## orthorhombic TiZr₂TaSi₄ (space group #25)
DFT (PBE) results
formation energy from the elements: -0.4 eV per atom

## trigonal Zn₃Hg₃Se₂Te₄ (space group #156)
hybrid DFT (HSE06) results
theoretical E_gap: 0.3 eV

## TiZr2VSi4 (space group Pmm2)
PET-OMat-S (machine-learned potential) results
V/N: 16 Å^3/atom

## ReMoSSe3 (space group P3m1)
DFT (PBEsol) results
DOS near E_F (about ±0.2 eV): 0.554 states/eV per atom
highest spin magnetic moment among all atomic sites: 0.000 μB

## titanium(IV) oxide-II (space group #60)
DFT (PBEsol) results
ε_s: 68
measured: TiO2 (rutile, P42/mnm): static permittivity 100 (ceramic)

## orthorhombic MgZnO₂ (space group #59)
GW (G₀W₀@PBEsol) results
theoretical lowest direct band-gap energy E_dir: 4.898 eV
measured: MgZnO2 (alloy, P63mc): band gap 4.5 eV (film)

## tetragonal KLiH₂O₂ (space group #115)
GW (G₀W₀@PBE) results
theoretical E_gap: 6.0 eV

## tetragonal HfWO₅ (space group #107), at 12 GPa
DFT (r2SCAN) results
V/N: 17 Å^3/atom

## tetragonal Fe₉Co₅Ni₂ (space group #123), -3.6% uniaxial strain along [100]
DFT (PBEsol) results
remark: doubtful
E(ε) − E(0): 5.390 meV per atom

## monoclinic zirconium titanate (space group #12), +0.75% biaxial strain in the (010) plane
DFT (PBEsol) results
V/N: 13 Å^3/atom

## rhombohedral LaBiAl₂O₆ (space group #155), +2% biaxial strain in the (0001) plane
DFT (PBEsol) results
ε_⊥ (normal to the (0001) plane): -1.011 %

## rhombohedral Ga₃AlP₃As (space group #160)
GFN1-xTB (tight binding) results
V/N: 22 Å^3/atom